First-principles data

scheelite-type KIO$_4$ / r2SCANh / ΔH$_f$: -0.72 eV per atom; vs observed: formation enthalpy -467.2 kJ/mol (298 K)
α-ThSi2-type LaSi$_2$ in I4$_1$/amd / LDA / ΔH$_f$: -0.72 eV per atom; vs observed: formation enthalpy -183 kJ/mol (298 K)
PtSe2 in P-3m1 / revPBE+D3 / ΔH$_f$: -0.37 eV per atom
alpha-GaTe / OFR2 / ΔH$_f$: -0.38 eV per atom; vs observed: formation enthalpy -78.8 kJ/mol (298 K, calorimetry)
triclinic Ag2 K1 S3 Sb1 in P$\bar{1}$ / HSE06+D3 / ΔH$_f$: -0.53 eV per atom
orthorhombic Bi1 Er1 O9 W2 in Pnma / optB86b-vdW / ΔH$_f$: -2.48 eV per atom
half-Heusler ZrNiSn / HSE06+D3 / ΔH$_f$: -0.87 eV per atom
Cu2CdSiS4 in Pmn21 / PBEsol / ΔH$_f$: -0.55 eV per atom
jacobsite (MnFe$_2$O$_4$), lattice parameters and atomic positions from r2SCAN+U / RPA (remark: from α-Mn, ferromagnetic bcc Fe and O₂ molecules) / ΔH$_f$: -1.82 eV per atom; vs observed: formation enthalpy -1226 kJ/mol (cubic, 298 K)
hexagonal Pb3 Y5 in P6$_3$/mcm / revPBE / ΔH$_f$: -0.57 eV per atom; vs observed: formation enthalpy -518.4 kJ/mol (high-temperature direct synthesis calorimetry)
rock-salt BaTe in Fm$\bar{3}$m / optB86b-vdW / ΔH$_f$: -1.85 eV per atom; vs observed: formation enthalpy -269.6 kJ/mol
alpha-Na2B4O7 in P-1 / revPBE+D3 / ΔH$_f$: -2.29 eV per atom; vs observed: formation enthalpy -777.7 kcal/mol, or -2.594 eV/atom (298 K, crystalline)